* NaBiTeSe (#156), ordered, space group P3m1, 17% unlike pairs: DFT (PBE) cell volume per atom 38.3 Å^3/atom
* ScY2Al2N5 (#160): MS2 cell volume per atom 14.2 Å^3/atom
* TaRe (Cmmm): PET-OMat-S (machine-learned potential) cell volume per atom 16.4 Å^3/atom
* CsCl-type NiSi: MACE-MPA-0 (machine-learned potential) cell volume per atom 11.1 Å^3/atom; vs experiment: NiSi (Pnma): volume 12.15 Å³/atom (diffraction)
* InAl2P3 (#25), under uniaxial strain of +2% in the [010] direction: DFT (PBE) cell volume per atom 22.7 Å^3/atom
* SnGe2SiO8 (#44): DFT (PBEsol) cell volume per atom 9.7 Å^3/atom
* NaBiH6 (#148), -0.75% isotropic strain within the (0001) plane: DFT (PBE) (remark: doubtful) cell volume per atom 13.8 Å^3/atom
* monoclinic BaBiO3 (#12): MACE-MPA-0 (machine-learned potential) cell volume per atom 17.2 Å^3/atom; vs experiment: volume 16.42 Å³/atom (diffraction)